Co2FeSi (cobalt iron silicide) (P4/mmm) / PBEsol / D(E) averaged from about 0.4 eV below to about 0.4 eV above EF 0.703 states/eV per atom / spin polarisation near the Fermi level -30.83 % / maximum local spin moment 2.665 μB / relative energy vs. Fm-3m ordering 55.38 meV atom⁻¹ [experimental value: Co2FeSi (L2_1 full Heusler, Fm-3m): ordered moment 2.6 μB (for Fe, 300 K, XMCD at L2)]
Sc-Zr-In compound ScZr2In3 (Cmmm) / r2SCAN / formation energy -0.46 eV per atom
Ta4Os2NiPdSn4 (I-4), +1.5% (001) biaxial strain / HSE06 / calculated Eg 0.78 eV
Co4Ga (I4/m), -3.6% biaxial strain in the (001) plane / TM / magnetization M 1.13 Bohr magnetons per atom
Au-Ag compound AuAg (I4_1/amd), I41/amd starting geometry / EAM (force field) / incompressibility 139 GPa
Al9In3N2 (aluminum indium nitride) (P-3m1), lattice fixed to that of Sc9In3N2 / PBEsol / D(E) averaged from about 0.4 eV below to about 0.4 eV above EF 0.366 states/eV per atom
Ti10B5CSi4 (Pm), -0.5% uniaxial deformation along [100] / r2SCAN / maximum first-shell C–neighbour separation r_max 2.216 Å / average strain perpendicular to the loading direction 0.155 %
Pd10InHgSe2 (I4/mmm), -2% biaxial strain in the (001) plane / PET-MAD-S 1.6 (machine-learned potential) / volume 16.3 Å³ per atom
Sc8B2N2Se3S (C2/m), lattice fixed to that of Sc8C2N2Se3S / PBEsol / calculated Eg 0.00 eV
In4AlP4Sb (R3m), under uniaxial strain of +1% in the [0001] direction, other dimensions fixed / r2SCAN / nearest-neighbor distance averaged over all atoms 2.540 Å / shortest P–neighbor distance in the first coordination shell 2.371 Å / maximum first-shell P–neighbour separation r_max 2.574 Å
Ti3Ru4Zn (R-3m) / HISS / D(E) averaged from about 0.2 eV below to about 0.2 eV above EF 0.460 states/eV per atom
Y-Co compound YCo (Cmcm) / PBEsol / volume 19.2 Å³ per atom
CrWB8 (chromium tungsten boride) (Pmn2_1), at 4 GPa / r2SCAN / volume 7.9 Å³ per atom
Fe-Ni compound Fe7Ni (Pmmm), -1.5% (001) biaxial strain / PBEsol / calculated Eg 0.00 eV
GeSe (P6_3/mmc), +1.2% (10-10) biaxial strain / HSE06 / D(E) averaged from about 0.2 eV below to about 0.2 eV above EF 0.048 states/eV per atom / strain energy Es 2.173 meV atom⁻¹ / mean in-plane stress σ∥ (positive = tensile) 1.275 GPa
Ni-Mg compound Ni3Mg (I4/mmm) / MACE-MPA-0 (machine-learned potential) / volume 12.2 Å³ per atom
BaSrMg2Si2 (barium strontium magnesium silicide) (P4mm), under uniaxial strain of -3.6% in the [100] direction, other dimensions fixed / MACE-MPA-0 (machine-learned potential) / strain energy Es 9.105 meV atom⁻¹ / uniaxial tensile stress (negative in compression) -2.981 GPa
Ni-Cu compound Ni5Cu7 (Cmmm) / HSE06 / calculated Eg 0.00 eV
Be2Zn3S5 (beryllium zinc sulfide) (R3m) / r2SCAN / volume 17.5 Å³ per atom
BiAs7O12 (P1) / DD-r²SCANH / calculated Eg (direct) 4.304 eV
C6H20Cl2N2O10 (C2/c), at 1.5 GPa / rVV10 / maximum first-shell Cl–neighbour separation r_max 1.484 Å / ΔV/V -5.720 %
Ba3Nb2SnO9 (P-3m1), +2% biaxial strain in the (10-10) plane / PBEsol / calculated Eg 0.00 eV
HfZrO4 (hafnium zirconium oxide) (P-4m2), +1.2% (001) biaxial strain / PBEsol / strain energy Es 5.394 meV atom⁻¹ / mean in-plane stress σ∥ (positive = tensile) 6.839 GPa
Hf-Zr-Pt-Bi compound HfZr2Pt4Bi4 (I-42m) / PET-OMAD-S (machine-learned potential) / shear modulus (VRH average) 37.40 GPa / isotropic Young's modulus in the Voigt–Reuss–Hill (VRH) scheme 100.2 GPa / elastic stiffness coefficient c11 146.1 GPa / elastic stiffness coefficient c12 82.30 GPa / elastic stiffness coefficient c13 85.38 GPa / elastic stiffness coefficient c33 141.4 GPa
Hf4B2GeZn (P-6m2) / HSE06 (remark: without LO-TO splitting) / ω_max(Γ) 595 cm^-1
Ba2Sr2SiGeS8 (Pm) / HSE06 / density 3.617 g/cm³ / nearest-neighbor distance averaged over all atoms 2.423 Å / cell length a 6.739 Å / unit cell dimension b 6.760 Å / unit-cell parameter c 8.564 Å / β (conventional cell) 108.3 deg
ZrTe (zirconium telluride) (P6_3/mmc), lattice fixed to that of TiTe / r2SCAN / nearest-neighbor distance averaged over all atoms 2.792 Å / average Zr-site bond length (6 nearest neighbors) 2.792 Å
Cu3As (copper arsenide) (Pm-3m) / r²SCAN+D3(BJ) / volume 22.9 Å³ per atom [experimental value: Cu3As (P-3c1): volume 13.48 Å³/atom (diffraction)]
Ga2AlAs3 (I-4m2), +1.2% biaxial strain in the (001) plane / r2SCAN / strain energy Es 2.359 meV atom⁻¹ / mean in-plane stress σ∥ (positive = tensile) 1.420 GPa
Sr2TaNO3 (Immm), at 4 GPa / r2SCAN (remark: doubtful) / average electron effective mass 0.27 mₑ
Fr-Rb-K-Bi compound Fr3RbK2Bi2 (P3m1) / PET-MAD-S 1.6 (machine-learned potential) / volume 52.9 Å³ per atom
SiSn (P3m1) / B3LYP (remark: doubtful: the result may have an error that comes from the set-up or the analysis) / photon energy at which the absorption coefficient reaches 10 μm⁻¹ 2.578 eV / optical reflectivity at a wavelength of 589 nm 36.55 % / refractive index n (λ = 589 nm) 4.056 / extinction coefficient k at 589 nm 0.065 / refractive index n (λ = 193 nm) 1.088 / extinction coefficient k at 193 nm 2.957